## tetragonal Ta₂PbLi₂O₇ (space group I4/mmm, #139), cadmium on the lithium site, site fraction 1/4
PBEsol results
lattice constant a: 3.992 Å
lattice constant c: 18.50 Å
mean distance from the doped site to its 4 nearest neighbours: 2.197 Å
change in volume per atom: 3.856 %

## Ta2MoSi6 (space group C222), (001) surface, 13.1 Å film
PBE results
remark: doubtful: it includes the strain energy of another functional's geometry
surface energy: 2.3 J/m2

## Hf2Zr2C3N (space group R-3m), Bi substituting for Hf, 1 in 8
TPSS results
remark: doubtful: it includes the strain energy of another functional's geometry
substitution energy: 6.8 eV

## orthorhombic titanium orthosilicate (space group Pnc2, #30), neutral titanium vacancy, vs. pure elements, 24 atoms/cell
revPBE results
remark: doubtful: it includes the strain energy of another functional's geometry
defect formation energy: 13.7 eV

## orthorhombic Ga₃Sc₂Y₂N₇ (space group Imm2, #44)
r2SCAN results
theoretical band gap: 1.4 eV

## Pb2ZrTiO6 (space group P4mm)
PBE results
lattice constant a: 5.661 Å
lattice constant c: 4.469 Å

## 2H-gallium(II) sulfide, ultrathin sheet, number of layers: 2
PBE+D3 results
theoretical band gap: 2.0 eV
experimental value: GaS (hexagonal layered, P63/mmc): optical gap = 3.02 eV (few layers, film, 2 layers, UV-visible absorption spectroscopy)

## α-cesium fluorosulfite (space group Pnma, #62)
HSE06 results
theoretical band gap: 6.2 eV

## monoclinic GaAl₅P₃As₃ (space group Cm, #8)
PBEsol results
mean electronic relative permittivity: 9.326
long-wavelength refractive index (mean over directions): 3.054

## trigonal PtSeTe (space group P3m1, #156)
PBE results
lattice constant a: 3.959 Å
lattice constant c: 5.172 Å

## orthorhombic lithium magnesium nitride
HSE06@PBE results
theoretical band gap: 3.5 eV
experimental value: LiMgN (alloy, Fm-3m): band gap = 3.2 eV (photoacoustic spectroscopy)

## Ag2CuAl2 (space group Immm), (010) surface, 3.9 Å film
PBEsol results
work function: 4.0 eV

## monoclinic InAlMg₅ (space group C2/m, #12)
LDA results
remark: doubtful: it includes the strain energy of another functional's geometry
energy of formation: 0.0 eV/atom

## RuC2 (space group Pmmn), (100) surface, 6.4 Å film
optB88-vdW results
work function: 4.7 eV

## monoclinic W₂Te₃S (space group Cm, #8), ultrathin sheet, number of layers: 2
LDA results
remark: doubtful
ionization energy: 5.1 eV

## tetragonal Al₄CuRu (space group I422, #97)
PET-OMat-S (machine-learned potential) results
remark: doubtful: the cell is unstable against strain in DFT
bulk modulus: 76 GPa

## monoclinic BiIn₂Ag₃O₆ (010) surface (space group C2/m, #12), film thickness 15.3 Å
PBEsol+D3(BJ) results
ionization energy: 5.0 eV

## trigonal AlGaN₂ (112̄0) surface (space group P3m1, #156), film thickness 9.5 Å
r2SCAN results
electron affinity: 3.3 eV

## monoclinic NbTa₅ (100) surface (space group P2/m, #10), film thickness 11.3 Å
PBEsol results
work function: 4.1 eV

## rhombohedral GaInNAs (space group R3m, #160), oxygen on the nitrogen site, site fraction 1/7
PBE+D3(BJ) results
remark: doubtful: it includes the strain energy of another functional's geometry
substitution energy: -2.2 eV

## trigonal Al₃PAs₂ (112̄0) surface (space group P3m1, #156), film thickness 7.9 Å
r2SCAN+D3(BJ) results
electron affinity: 4.3 eV

## trigonal Ni₂Co (space group P3̄m1, #164)
r2SCAN results
net moment: 1.1 μB/atom

## delta-WN (space group P-6m2), neutral W vacancy, 36-atom cell
PBE results
density of states within about 0.4 eV of the Fermi level: 0.439 states/eV per atom

## YPb3 (space group Pm-3m), (111) surface, 11.3 Å film
PET-OMat-S (machine-learned potential) results
surface energy: 0.3 J/m2

## LiInO2 (space group I41/amd), Mn substituting for Li, 1 in 8
PBEsol results
remark: doubtful: the moment doesn't fit the electron count, so bands are partly filled on this k-mesh
net spin moment of the cell: 4.974 μB
largest spin moment on one atom: 4.421 μB

## rhombohedral AuAg₃S₂ (0001) surface (space group R32, #155), film thickness 11.0 Å
HSE06@PBE results
theoretical smallest direct gap: 1.792 eV

## orthorhombic CoTiSi₄ (space group Amm2, #38)
PBEsol results
energy of formation: -0.4 eV/atom

## orthorhombic Sn₈PtPd (100) surface (space group C222, #21), film thickness 9.6 Å
PBE results
work function: 4.1 eV

## tetragonal CrB (space group I41/amd), (110) surface, 6.1 Å film
revPBE results
remark: doubtful
surface energy: 2.9 J/m2

## orthorhombic GaIn₃As₂Sb₂ (space group Pmm2, #25)
PET-MAD-S 1.6 (machine-learned potential) results
shear modulus (Hill average): 24.56 GPa
Young's modulus (Hill average): 63.28 GPa
Poisson's ratio (Hill average): 0.288
Vickers hardness (empirical estimate): 3.709 GPa
longitudinal speed of sound in a polycrystal: 3.848 km/s
transverse speed of sound in a polycrystal: 2.099 km/s

## BeTiNi2 (space group P4/mmm), W substituting for Ti, 12.5% W
revPBE results
density of states within about 0.4 eV of the Fermi level: 0.630 states/eV per atom

## Fe2SSe (space group P21/m), sheet, 1 layer
rVV10 results
remark: doubtful
mean distance to the nearest neighbour: 2.207 Å
height between the outermost atoms: 2.869 Å
lattice constant a: 3.649 Å
lattice constant b: 7.286 Å